Calculated properties

LAK run on Mg1 Se4 Sn2 Sr1 (Cmmm), (100) biaxial strain, ε = +3% finished: volume = 28.9 Å³ per atom
PBEsol run on YTaO4 (Cmc21), -1.5% uniaxial strain along [001] (remark: doubtful) finished: electron band mass = 1.68 mₑ
HSE06 run on Cd4 O8 Si1 Sn1 (P2/m) finished: computed minimum vertical band gap = 2.320 eV
HSE06 run on Fe1 Ga3 (P4_2/mnm), -0.75% uniaxial strain parallel to [100] finished: computed bandgap = 0.97 eV
MACE-MPA-0+D3(BJ) (machine-learned potential) run on ZrSe2O6 (P-3m1), -3% biaxial strain in the (0001) plane finished: elastic strain energy = 16.18 meV atom⁻¹, half-trace of the in-plane stress tensor (compression negative) = -5.198 GPa
HSE06 run on CdO (P63mc) finished: volume = 16.5 Å³ per atom; vs measured: CdO (Fm-3m): volume = 12.95 Å³/atom (diffraction)
SevenNet-l3i5 (machine-learned potential) run on Al1 Co1 Nb1 (P-62m) (remark: doubtful: it relaxed to a cell whose proportions differ from the given one's by over 8%; without LO-TO splitting) finished: highest-frequency Γ mode without LO–TO splitting = 351 cm-1
r2SCAN run on fcc Cr finished: computed bandgap = 0.00 eV; vs measured: Cr (bcc, Im-3m): band gap = 0 eV (a metal, no gap)
OFR2 run on Ni5GaP (P4/mmm) finished: formation enthalpy = -0.46 eV atom⁻¹
PBEsol run on MnFePd2 (I4/mmm), on the lattice of TiFePd2 finished: bulk elastic modulus = 158 GPa
PBEsol run on Cu1 Fe2 Sc3 (P4/mmm) finished: volume = 15.2 Å³ per atom
r2SCAN run on Ag1 As1 Ca1 S4 (C2) (remark: doubtful) finished: orientationally averaged effective hole mass (harmonic average) = 1.907 mₑ